First-principles data

## Sc<sub>2</sub>BiSe [R-3m]
PET-MAD-S 1.6 (machine-learned potential) results
remark: without LO-TO splitting
top optical phonon: 213 cm-1

## W<sub>3</sub>Mo [R-3m]
r2SCAN meta-GGA results
volume: 15.8 Å³/atom

## Mg<sub>2</sub>SeTe [P3m1], -1.5% (0001) biaxial strain
GW (G0W0 from PBEsol) results
calculated smallest direct gap: 2.981 eV

## Cu3In2 [P-3m1]
MACE-MPA-0 (machine-learned potential) results
remark: without LO-TO splitting
top optical phonon: 178 cm-1

## HfIr<sub>2</sub>Ga [I4/mmm]
HSE06 hybrid DFT results
energy of formation: -0.99 eV/atom

## Zn<sub>3</sub>PI<sub>3</sub> [Pm], under uniaxial strain of -2.4% in the [100] direction
DFT (PBEsol) results
static permittivity: 9.3

## Ba<sub>2</sub>Al<sub>2</sub>O<sub>5</sub> [I-42m]
DFT (PBEsol) results
mean electronic relative permittivity: 3.955
long-wavelength refractive index (mean over directions): 1.989
birefringence (extraordinary less ordinary index): 0.001

## BaMgPt<sub>2</sub>Si [I-4m2]
DFT (PBEsol) results
phonon-limited resistivity at 300 K: 31.4 μΩ cm

## MoNi<sub>2</sub>Ru [P4/mmm]
r2SCAN meta-GGA results
resistivity times mean free path, ρλ (in the basal plane): 4.712 10⁻¹⁶ Ω m²
resistivity times mean free path, ρλ (along c): 6.138 10⁻¹⁶ Ω m²

## ZrPdGa [Cm]
PET-OMat-S (machine-learned potential) results
volume: 17.4 Å³/atom

## Zn<sub>5</sub>S<sub>3</sub>Te<sub>2</sub> [C2]
Stillinger-Weber (force field) results
remark: without LO-TO splitting
top optical phonon: 439 cm-1

## HgCdTe<sub>2</sub> [Cm]
HSE06 hybrid DFT results
calculated smallest direct gap: 0.675 eV

## Mg5OSe4 [Immm]
r2SCAN meta-GGA results
energy of formation: -1.55 eV/atom

## KCuO [I4/mmm], +3% (001) biaxial strain, out-of-plane dimension fixed
SevenNet-l3i5 (machine-learned potential) results
energy relative to the unstrained cell: 8.566 meV/atom
mean in-plane stress, positive in tension: 2.052 GPa

## Cu<sub>3</sub>AuAl<sub>4</sub> [P4/mmm], in the Rh<sub>3</sub>AuAl<sub>4</sub> lattice
WC results
density of states within about 0.2 eV of the Fermi level: 0.293 states/eV per atom

## CaAl2Si2-type BaCd<sub>2</sub>As<sub>2</sub> [P-3m1]
LAK results
calculated smallest direct gap: 0.904 eV
measured: band gap = 0.73 eV (powder, photoluminescence)

## In<sub>2</sub>BiSbS<sub>6</sub> [Pmn2<sub>1</sub>], +1.5% (100) biaxial strain, out-of-plane dimension fixed
MACE-MPA-0 (machine-learned potential) results
energy relative to the unstrained cell: 1.387 meV/atom
mean in-plane stress, positive in tension: 0.534 GPa

## Sn<sub>2</sub>CGe [P6<sub>3</sub>mc], -2.4% (10-10) biaxial strain
r2SCAN+SOC results
density of states within about 0.2 eV of the Fermi level: 0.144 states/eV per atom
energy relative to the unstrained cell: 13.07 meV/atom
mean in-plane stress, positive in tension: -4.123 GPa

## YTiAl [P4/nmm], in the YHfAl lattice
HSE12s+SOC results
calculated band gap: 0.00 eV

## zinc-blende SiGe [F-43m], +1.5% biaxial strain in the (111) plane
GFN1-xTB (tight binding) results
energy relative to the unstrained cell: 4.900 meV/atom
mean in-plane stress, positive in tension: 2.214 GPa

## NaCdP [P6<sub>3</sub>/mmc]
PET-OMAD-S (machine-learned potential) results
lowest optical phonon at the zone centre (negative if imaginary): -56.08 cm⁻¹

## Sc<sub>2</sub>GaP [Cmcm]
HSE06 hybrid DFT results
lowest optical phonon at the zone centre (negative if imaginary): 81.04 cm⁻¹

## AgBi3S6 [P-1], +1.6% uniaxial strain along [010], other dimensions held
HSE06 hybrid DFT results
calculated band gap: 0.00 eV

## SnGeO<sub>2</sub> [P4mm], -1.5% (001) biaxial strain
r2SCAN+rVV10 results
lowest optical phonon at the zone centre (negative if imaginary): 94.64 cm⁻¹